chalcopyrite zinc germanium phosphide in I-42d, tetragonal (-1% equibiaxial strain in (001)) was studied in PET-MAD-S 1.6 (machine-learned potential), where its energy difference ΔE with respect to the unstrained lattice equals 1.495 meV per atom and its avg. in-plane stress (+ = tension) equals -1.219 GPa.
trigonal Ba1 Hf3 O9 Sr2 in P-3m1, trigonal was studied in mBJ, where its calculated band gap equals 5.17 eV.
Within DFT-PBE, BaMgC2O6 in R-3c is found to have an enthalpy of formation of -2.20 eV atom⁻¹. In experiments on BaMgC2O6 (R-3c), the formation enthalpy is -2351 kJ/mol (298.15 K, temperature dependence of the solubility product).
tetragonal Au1 B2 Na1 Te4 in I422, tetragonal was studied in DFT-PBEsol, where its cell volume per atom equals 22.1 A^3/atom.
monoclinic Ge1 N4 Si2 in P21/m, monoclinic (+0.8% [001] uniaxial strain) was studied in GFN1-xTB (tight binding), where its cell volume per atom equals 11.9 A^3/atom.
Within DFT-PBE, CsCl-type CaTl in Pm-3m, cubic is found to have an electronic DOS in a window of about ±0.2 eV centered on the Fermi energy of 0.519 states/eV per atom and a ⟨v_F⟩ of 8.956 10⁵ m/s.
SnGeS2Te2 in Pm (at 1.5 GPa) was studied in r2SCAN+D3(BJ), where its cell volume per atom equals 24.7 A^3/atom.
Within MACE-MPA-0 (machine-learned potential), rhombohedral Al2 La1 O6 Y1 in R32, rhombohedral (-2% equibiaxial strain in (10-10)) (remark: doubtful: the cells may differ in a second way, such as a distortion that only some of them made, so their differences needn't come from the stated change) is found to have an energy difference ΔE with respect to the unstrained lattice of 11.02 meV per atom.
trigonal C8 Si7 Sn1 in P3m1, trigonal (-1.5% [11-20] uniaxial strain) was studied in DFT-PBE, where its avg. transverse strain ε_T equals 0.221 %.
SnMgO2 in Imma was studied in rev-vdW-DF2, where its enthalpy of formation equals -1.94 eV atom⁻¹.
Within DFT-PBEsol, tetragonal Cu4 O8 Si1 Sn1 in I-4, tetragonal (remark: doubtful) is found to have an electronic DOS in a window of about ±0.4 eV centered on the Fermi energy of 0.682 states/eV per atom and a spin polarization near the Fermi level of -38.42 %.
rutile WO2 in P42/mnm was studied in DFT (LDA), where its electronic DOS in a window of about ±0.2 eV centered on the Fermi energy equals 0.301 states/eV per atom.